Simulation summary

platinum manganese (P4/mmm, #123)
functional: LDA
remark: doubtful: it includes the strain energy of another functional's geometry
formation energy from the elements: -0.14 eV per atom

Sc₅AlN₆ (P4/mmm, #123)
functional: PBEsol
remark: without LO-TO splitting
highest Γ-point phonon frequency: 749 cm⁻¹

tantalum(V) oxide (Pmmn, #59), -1.5% (100) biaxial strain, out-of-plane dimension fixed
functional: PBE
electron effective mass: 0.42 m₀

ThCr2Si2-type SrPd₂Sb₂, biaxially strained by -0.75% in the (001) plane
functional: PBE
calculated E_g: 0.00 eV
experiment: unstrained SrPd2Sb2 (ThCr2Si2 type, I4/mmm): band gap = 0 eV (a metal, no gap)

HfGeSi₂O₈ (Pm, #6), biaxially strained by +3% in the (010) plane
functional: PBE0@PBE
calculated minimum direct band gap: 4.402 eV

In₄Se₃S (P-3m1, #164), P-3m1-type order, 17% pairs of dissimilar atoms
functional: PBE0@PBE
calculated E_g: 1.67 eV

HfZr₂S₆ (P-3m1, #164)
functional: MACE-MPA-0 (machine-learned potential)
Hill-averaged shear modulus G_H: 58.39 GPa
Young's modulus (Voigt–Reuss–Hill average): 142.3 GPa
elastic tensor component C11: 271.7 GPa
elastic tensor component C12: 50.10 GPa
elastic tensor component C13: 8.07 GPa
elastic tensor component C33: 138.3 GPa

AsNbO₄ (P-1, #2)
functional: PBEsol
remark: doubtful
direction-averaged hole mass m_h (harmonic mean): 1.946 m₀

Mg₂TlAl (F-43m, #216), at the lattice parameters of Mg₂TlIn
functional: PBEsol+D3
electronic density of states near the Fermi level (within about 0.2 eV): 0.427 states/eV per atom

lead zirconate titanate 50/50 (Pmm2, #25), biaxially strained by +1% in the (100) plane
functional: PBEsol
calculated E_g: 2.22 eV

Pb₂CGe (Pmn2₁, #31)
functional: PBEsol
electronic density of states near the Fermi level (within about 0.2 eV): 0.152 states/eV per atom

LaBiGa₂O₆ (I-42m, #121)
functional: r2SCAN
formation energy from the elements: -2.27 eV per atom

SnSiO₄ (Pmmm, #47), at p = 20 GPa
functional: GLLB-SC
calculated minimum direct band gap: 5.185 eV

Y₂ScAlN₄ (Cm, #8)
functional: PBEsol
remark: doubtful
mean electronic dielectric constant ε_∞: 9.251
n_avg (long-wavelength limit, mean over directions): 3.042

Zn₂SeTe (P3m1, #156)
functional: PBE0
calculated E_g: 1.84 eV
experiment: ZnSe0.5Te0.5 (alloy, F-43m): band gap = 2.3 eV

Zn2SSe (P-4m2), +1.5% biaxial strain in the (110) plane
functional: PBE+D3(BJ)
average volume per atom: 21.2 A^3/atom

Ba₂TiSnO₆ (Fm-3m, #225), biaxially strained by +2.25% in the (110) plane
functional: PBE
energy relative to the unstrained structure: 12.30 meV per atom
direction-averaged in-plane stress σ_ip (positive for tension): 6.319 GPa

ScInTe3, sheet
functional: PBE
remark: without LO-TO splitting
highest Γ-point phonon frequency: 228 cm⁻¹

W₂S₃Se (P3m1, #156), [11-20] axis strained uniaxially by +3%
functional: GFN1-xTB (tight binding)
direction-averaged hole mass m_h (harmonic mean): 0.665 m₀
energy relative to the unstrained structure: 8.590 meV per atom
uniaxial stress (tension positive): 5.064 GPa

WMoN2 (P-3m1)
functional: PBE
formation energy from the elements: -0.31 eV per atom

GeSi3O8 (Cmmm), -0.8% biaxial strain in the (001) plane
functional: PBE
electron effective mass: 0.43 m₀

ZrTi₃O₈ (C2/m, #12), +2% (001) biaxial strain, out-of-plane dimension fixed
functional: GFN1-xTB (tight binding)
energy relative to the unstrained structure: 8.029 meV per atom
direction-averaged in-plane stress σ_ip (positive for tension): 6.361 GPa

Si₃Ge₂Sn (P3m1, #156), +1% (0001) biaxial strain, out-of-plane dimension fixed
functional: B3LYP
calculated minimum direct band gap: 1.329 eV

Mo2CoNiSi2 (R-3m), +1.5% uniaxial strain along [11-20], other dimensions held
functional: optB88-vdW
calculated E_g: 0.00 eV

D019 Ti3Ga (P63/mmc), -0.75% uniaxial strain along [11-20]
functional: PET-MAD-S 1.6+D3(BJ) (machine-learned potential)
remark: without LO-TO splitting
highest Γ-point phonon frequency: 297 cm⁻¹

yttrium monoaluminate (I4/mcm, #140)
functional: HSE06@PBE
calculated minimum direct band gap: 5.565 eV

α-germanium(II) sulfide
functional: GW (G₀W₀@PBEsol)
calculated minimum direct band gap: 1.750 eV
experiment: smallest direct gap = 1.59 eV (single crystal, 295 K, photoreflectance)

PbSi₅C₆ (Cm, #8)
functional: PBEsol
average volume per atom: 11.5 A^3/atom

Al4PSb3 (Pmm2), -1% biaxial strain in the (001) plane
functional: PBEsol
lattice parameter a: 4.192 angstrom
b lattice parameter: 8.406 angstrom
lattice parameter c: 6.028 angstrom
density: 3.941 g cm⁻³
average nearest-neighbor distance: 2.518 angstrom
shortest Sb nearest-neighbour distance: 2.629 angstrom

rock-salt SnSe (Fm-3m)
functional: r2SCAN
longitudinal sound speed in the polycrystalline material: 4.012 km s⁻¹
speed of sound (shear waves, polycrystal): 2.314 km s⁻¹
Debye characteristic temperature from elastic data: 254.3 K
experiment: SnSe (Pnma): transverse speed of sound = 1.25 km/s (ultrasonic pulse echo), Debye temperature = 142 K (300 K, from elastic constants, derived from sound speeds along b, ultrasonic pulse-echo); SnSe (α, Pnma): longitudinal speed of sound = 2717 m/s

In₃Ga₅N₈ (Pm, #6)
functional: vdW-DF-C09
calculated minimum direct band gap: 0.815 eV

Cr₃TaNb₂C₆ (P-6, #174)
functional: optB88-vdW
remark: doubtful: it includes the strain energy of another functional's geometry
formation energy from the elements: 0.05 eV per atom